formula, space group, case, measured, functional, remark, volume [Å³/atom]
Al4InN3As2, No. 160, -, -, DFT-r2SCAN, -, 16
ordered Ba0.25Sr0.75AgP0.5As0.5, No. 8, -, -, DFT-PBEsol, -, 24
Rb2Na2HgAs2, R-3m, -, -, DFT-r2SCAN, -, 36
kesterite SnZnCu2Se4, No. 82, under uniaxial strain of -2% in the [001] direction, unstrained SnZnCu2Se4 (I-42m): volume = 22.93 Å³/atom (diffraction), DFT-PBEsol, -, 23
Sn2MoSc3N2, No. 156, -, -, DFT-r2SCAN, -, 16
GaTaB, No. 11, -, -, DFT-PBEsol, doubtful: it relaxed to a cell whose proportions differ from the given one's by over 8%, 12
BiSb3S4F4, No. 6, -, -, HSE06+D3(BJ), -, 18
WVTi2N2, No. 99, -, -, r²SCAN+SOC, -, 12
anti-CdCl2-type Y2C, -, -, volume = 22.71 Å³/atom (diffraction), PET-OMAD-S (machine-learned potential), -, 22
W2Nb2VTaC6, No. 38, -, -, DFT-HSE06, -, 10
SnHfO4, No. 141, -, -, MACE-MPA-0 (machine-learned potential), -, 13
Ga2Ru2LaC, No. 123, -, -, r²SCAN+SOC, -, 16
AgMgSr4, No. 123, -, -, DFT (LDA), -, 35
B1 MgSe, -, -, -, DFT-PBEsol, -, 20
Ca6Te2Se3, C2/m, -, -, MACE-MPA-0 (machine-learned potential), -, 31
chalcostibite CuSbS2, -, -, volume = 20.69 Å³/atom (diffraction), WC, -, 20
CaIn2SiGe, C2/m, -, -, DFT-r2SCAN, -, 25
Heusler GaNi2Nb, No. 225, -, -, DFT-PBEsol, -, 13
LuKO2, No. 166, -, -, SCAN+rVV10, -, 15
ordered Cd0.2Hg0.4Zn0.4Te, No. 160, -, -, PET-OMAD-S (machine-learned potential), -, 32
PdAuCaGe2, No. 119, -, -, DFT-HSE06, -, 20
AlAg, No. 62, -, AlAg (R-3m): volume = 17.18 Å³/atom (diffraction), r²SCAN-L, -, 17
Zn2RhSc, No. 139, -, -, MS2, -, 15
ordered Sn0.25Ge0.75S2, No. 12, -, -, HSE06+D3(BJ), -, 20